Computed values

Compound & Symmetry & System & lab value & Theory & Remark & Result \\
\hline
Co2AlSi & P4/mmm & - & - & PBEsol & - & total magnetic moment per atom 0.3 μB per atom \\
Mg2Cu3S4Te & R3m & -3% uniaxial strain along [0001] & - & LDA & - & density of states within about 0.2 eV of the Fermi energy 0.663 states/eV per atom; strain-induced change in total energy 5.358 meV per atom; tension-positive uniaxial stress -2.553 GPa \\
orthorhombic InRu3Mg2 & Cmmm & - & - & optB88-vdW & doubtful: it includes the strain energy of another functional's geometry & formation enthalpy 0.2 eV per atom \\
Na2HgTe2 & I4/mmm & - & - & r2SCAN+D3(BJ) & - & photon energy at which the absorption coefficient reaches 10 μm⁻¹ 2.964 eV; reflectance R at λ = 589 nm 20.27 %; index of refraction at 589 nm 2.629; imaginary part of the refractive index at 589 nm 0.139; index of refraction at 193 nm 1.406; imaginary part of the refractive index at 193 nm 1.835 \\
CsFeF6 & R-3m & - & - & HISS & - & harmonic average of the effective mass of holes over crystal directions 5.714 m0; arithmetic mean of the Voigt and Reuss shear moduli 5.21 GPa; E_Hill 13.67 GPa; single-crystal elastic constant C11 21.46 GPa; single-crystal elastic constant C12 8.75 GPa; single-crystal elastic constant C13 5.83 GPa \\
orthorhombic Hg4CdSe3Te2 & Imm2 & +1.6% isotropic strain within the (001) plane & - & r2SCAN & without LO-TO splitting & top zone-centre optical mode 164 cm-1 \\
orthorhombic Hg4S3Te & Pmn21 & - & - & PBEsol+D3(BJ) & - & average volume per atom 27 Å³/atom \\
tetragonal Be2BaSb2 & I4/mmm & - & - & MACE-MPA-0 (machine-learned potential) & - & B0 56 GPa \\
Ag3BiS4 & C2/m & - & - & r2SCAN & - & density of states within about 0.2 eV of the Fermi energy 0.375 states/eV per atom \\
orthorhombic Mo3V & Immm & - & - & vdW-DF3-opt2 & - & theoretical bandgap 0.0 eV \\
MgMnC2O6 & R-3 & -0.5% biaxial strain in the (10-10) plane & - & r2SCAN & - & wavenumber of the lowest-lying optical phonon at the Brillouin zone centre (negative if imaginary) 177.5 cm-1 \\
orthorhombic Pd4Si & Cmmm & - & - & HSE06 & - & wavenumber of the lowest-lying optical phonon at the Brillouin zone centre (negative if imaginary) 90.34 cm-1 \\
tetragonal silicon disulfide & I-42d & - & volume 21.34 Å³/atom (diffraction) & r2SCAN & - & average volume per atom 22 Å³/atom \\
tetragonal FeO (iron(II) oxide) & P42/mmc & - & - & r2SCAN & not the ground state; doubtful: the cell isn't fully relaxed & wavenumber of the lowest-lying optical phonon at the Brillouin zone centre (negative if imaginary) 94.82 cm-1 \\
NiZnTe & F-43m & - & - & WC & without LO-TO splitting & top zone-centre optical mode 169 cm-1 \\
trigonal WAlLaO6 & P312 & - & - & PET-OMAD-S+D3(BJ) (machine-learned potential) & - & wavenumber of the lowest-lying optical phonon at the Brillouin zone centre (negative if imaginary) -151.5 cm-1 \\
rhombohedral Zn5SSe4 & R3m & -2.4% isotropic strain within the (11-20) plane & - & PBEsol & doubtful & low-frequency dielectric constant 10 \\
ZrNi2Ge & P63/mmc & - & - & LAK & doubtful: it includes the strain energy of another functional's geometry & formation enthalpy -0.5 eV per atom \\
Ca2Ru & Fm-3m & - & - & PBEsol & - & B0 42 GPa \\
hexagonal ZnPtNb & P-6m2 & - & - & revTPSS & - & average volume per atom 15 Å³/atom \\
monoclinic Hg2SnMgS4 & Cm & - & - & PBEsol & without LO-TO splitting & top zone-centre optical mode 310 cm-1 \\
tetragonal TaScCa2O6 & P4/mmm & - & - & HSE06 & - & theoretical bandgap 4.5 eV \\
TiNiAl2 & P4/mmm & - & - & TM & - & average volume per atom 14 Å³/atom \\
rhombohedral GaMg2Ag & R3m & - & - & LDA & - & formation enthalpy -0.1 eV per atom \\
tetragonal NbAlCa2O6 & I4/m & keeping the Sr2AlNbO6 lattice & - & SevenNet-l3i5 (machine-learned potential) & - & wavenumber of the lowest-lying optical phonon at the Brillouin zone centre (negative if imaginary) -112.3 cm-1 \\
rhombohedral LuYO3 & R32 & - & - & r2SCAN+D3(BJ)-ATM & - & average volume per atom 14 Å³/atom \\
wadsleyite (magnesium orthosilicate) & - & - & Mg2SiO4 (spinel, Fd-3m): highest zone-centre phonon 837 cm⁻¹ (powder, micro-Raman) & SevenNet-l3i5 (machine-learned potential) & without LO-TO splitting & top zone-centre optical mode 904 cm-1 \\
monoclinic PbHgK2O4 & P2/m & - & - & HSE06 & - & avg. NN distance at the Hg site (6 neighbors) 2.418 Å \\
trigonal MnSr2I6 & P-31m & - & - & rVV10 & - & total magnetic moment per atom 0.6 μB per atom \\
AlGa4N4P & Cm & - & - & PBEsol & - & ω_max(Γ) of the simulation cell 683.3 cm-1; ΔH_mix relative to Al5N4P (Imm2) and Ga5N4P (Imm2) -20.72 meV per atom \\
wurtzite gallium phosphide & P63mc & - & GaP (P63mc): band gap 2.19 eV (nanostructure, film, 10 K, photoluminescence excitation) & HSE06 & - & theoretical minimum direct band gap 2.206 eV \\
monoclinic Ga4PSb3 & Cm & - & - & CHGNet 0.3.0 (machine-learned potential) & without LO-TO splitting & top zone-centre optical mode 256 cm-1 \\